Calculated properties

Compound & Space group & System & Functional & Remark & Result & experiment \\
\hline
tetragonal iridium oxide & No. 136 & - & HISS & - & calculated E$_{g}$ 0.00 eV & band gap 0 eV (rutile, metallic, no gap) \\
CoPb2I6 & C2/m & - & MS0 & - & magnetic moment 0.33 μ_B/atom & - \\
orthorhombic La$_{2}$PtAg$_{3}$ & No. 25 & - & r2SCAN+rVV10 & - & electronic density of states near the Fermi level (within about 0.4 eV) 0.642 states/eV per atom & - \\
tetragonal Ga$_{3}$P$_{2}$Sb & No. 119 & (001) biaxial strain, ε = +0.8% & HSE03 & - & calculated E$_{g}$ 1.03 eV & Ga3P2Sb (alloy, F-43m): band gap 1.65 eV (film) \\
Ag2CdTiTe4 & I-42m & - & DFT-HSE06 & - & calculated E$_{g}$ 0.97 eV & - \\
BaS2O6 & R3 & - & DSH & - & calculated E$_{g}$ 9.39 eV & - \\
tetragonal YInAl$_{2}$N$_{4}$ & No. 82 & (001) biaxial strain, ε = +3% & PET-OMAD-S+D3(BJ) (machine-learned potential) & - & average volume per atom 13.0 A^3/atom & - \\
tetragonal MoCo$_{8}$ & No. 139 & - & PET-OMat-S (machine-learned potential) & - & average volume per atom 11.2 A^3/atom & - \\
KCd2BO3BrCl & R3 & - & Hartree-Fock & - & softest optical mode frequency at q = 0 (negative if unstable) 30.09 1/cm & - \\
cubic ScPdNi$_{4}$ & No. 216 & ε_[110] = +1.5%, uniaxial & DFT-PBEsol & - & electronic density of states near the Fermi level (within about 0.2 eV) 1.157 states/eV per atom; strain energy E$_{s}$ 1.998 meV per atom; σ$_{uniaxial}$ (tensile > 0) 3.348 GPa & - \\
Ni3TeO6-type ScSbMn$_{2}$O$_{6}$ & - & - & DFT-HSE06 & not the ground state & magnetic moment 1.00 μ_B/atom & - \\
Hf2ZrS6 & Cm & -1% uniaxial strain along [100] & PET-OMAD-S (machine-learned potential) & - & strain energy E$_{s}$ 0.644 meV per atom; σ$_{uniaxial}$ (tensile > 0) -0.940 GPa & - \\
rhombohedral ZnTlAs$_{3}$O$_{6}$ & No. 146 & - & DFT-PBEsol & - & static dielectric constant ε$_{0}$ 13.0 & - \\
monoclinic Ag$_{3}$Cd$_{2}$BiO$_{6}$ & No. 12 & (010) biaxial strain, ε = -3% & LAK & doubtful: the gap is so narrow that the bands may be crossed or inverted & calculated E$_{g}$ 0.10 eV & - \\
orthorhombic BeZnTe$_{2}$ & No. 26 & - & DFT-HSE06 & doubtful: it includes the strain energy of another functional's geometry & formation energy from the elements -0.53 eV per atom & - \\
monoclinic Zr$_{2}$TaNbO$_{8}$F$_{2}$ & No. 3 & (001) biaxial strain, ε = +1.5% & DFT-r2SCAN & - & softest optical mode frequency at q = 0 (negative if unstable) 100.6 1/cm & - \\